Computed values

* orthorhombic strontium gallium germanide Sr$_4$Ga$_3$Ge in No. 25: DFT (PBEsol) mean atomic volume 30 A^3/atom
* triclinic C$_6$H$_2$B$_2$Cl$_2$S$_4$ in No. 2: r2SCAN+D4 mean atomic volume 18 A^3/atom
* orthorhombic Cu$_5$Ir intermetallic in No. 38: PET-OMat-S (machine-learned potential) mean atomic volume 12 A^3/atom
* EuZnSbF in P4/nmm: DFT (r2SCAN) mean atomic volume 21 A^3/atom
* C12H24N2S2 in P-1: rVV10 mean atomic volume 9 A^3/atom
* FePt2Ni3 in Pmmm, at 4 GPa: DFT (r2SCAN) mean atomic volume 12 A^3/atom
* rhombohedral Ta$_7$Cu$_6$ intermetallic in No. 166, (0001) biaxial strain, ε = +1%: ADP (force field) mean atomic volume 16 A^3/atom
* trigonal tantalum vanadium gallium silicide Ta$_4$V$_6$GaSi in No. 164: DFT (r2SCAN) mean atomic volume 15 A^3/atom
* hexagonal Ca1 O1 Te1 Zn1 in No. 186: DFT (r2SCAN) mean atomic volume 22 A^3/atom
* Mg2ZnSe2Te in Cmc21: DFT (PBEsol) mean atomic volume 27 A^3/atom
* tetragonal CrPt intermetallic in No. 123, -1% uniaxial deformation along [001]: DFT (PBEsol) mean atomic volume 13 A^3/atom
* cubic beryllium telluride in No. 216, (111) biaxial strain, ε = +1.6%: GFN1-xTB (tight binding) mean atomic volume 22 A^3/atom
* TaRuCoAl in Pmmm: DFT (PBEsol) mean atomic volume 14 A^3/atom
* trigonal Ga1 I1 O6 Pb1 in No. 149: r2SCAN+rVV10 mean atomic volume 14 A^3/atom
* rhombohedral As2 B5 In3 P6 in No. 160: DFT (PBEsol) mean atomic volume 16 A^3/atom
* rhombohedral cadmium iridium fluoride CdIrF$_6$ in No. 148: DFT-LDA mean atomic volume 12 A^3/atom
* MoPt in Pmma, +0.5% uniaxial strain along [100]: MEAM (force field) mean atomic volume 15 A^3/atom
* trigonal Ni$_5$Cu$_7$ intermetallic in No. 156, (0001) biaxial strain, ε = +2.4%: MEAM (force field) mean atomic volume 12 A^3/atom
* orthorhombic hafnium tantalum nitride Hf$_3$Ta$_5$N$_8$ in No. 38: DFT (r2SCAN) mean atomic volume 11 A^3/atom
* hexagonal zirconium scandium nitride Zr$_2$ScN in No. 194: MACE-MPA-0 (machine-learned potential) mean atomic volume 19 A^3/atom
* akimotoite (MgSiO3) in R-3, -4.5% uniaxial strain along [1-100]: DFT (PBEsol) mean atomic volume 9 A^3/atom; vs experiment: unstrained MgSiO3 (R-3): volume = 8.75 Å³/atom (diffraction)
* rhombohedral platinum nickel sulfide PtNi$_3$S$_6$ in No. 146: DFT (r2SCAN) mean atomic volume 15 A^3/atom
* BeAl2P2 in P63/mmc: DFT (r2SCAN) mean atomic volume 17 A^3/atom
* tetragonal ordered Ga$_{0.5}$Al$_{0.5}$Sb in No. 115, P$\bar{4}$m2 ordering, 67% unlike pairs: DFT (PBEsol) mean atomic volume 29 A^3/atom
* gamma-gallium selenide: vdW-DF3-opt1 mean atomic volume 24 A^3/atom; vs experiment: GaSe (P63/mmc): volume = 24.13 Å³/atom (diffraction)
* hexagonal Y$_5$Zn$_3$ intermetallic in No. 193: SevenNet-0 (machine-learned potential) mean atomic volume 26 A^3/atom
* monoclinic niobium cobalt antimonide Nb$_2$CoSb in No. 11: PET-OMat-S (machine-learned potential) mean atomic volume 18 A^3/atom
* tetragonal lead tantalum oxide PbTa$_7$O$_9$ in No. 123: HSEsol mean atomic volume 12 A^3/atom
* monoclinic PtAuAg$_{10}$ intermetallic in No. 8, +0.8% uniaxial deformation along [010]: DFT (r2SCAN) mean atomic volume 17 A^3/atom
* triclinic O11 Sc2 Si4 in No. 2, +0.8% uniaxial deformation along [100]: rev-vdW-DF2 mean atomic volume 15 A^3/atom
* Zr2MnAg in P4/mmm, at 7.5 GPa: DFT (r2SCAN) mean atomic volume 17 A^3/atom
* LuIrAl in P-62m: HSE12s+SOC mean atomic volume 18 A^3/atom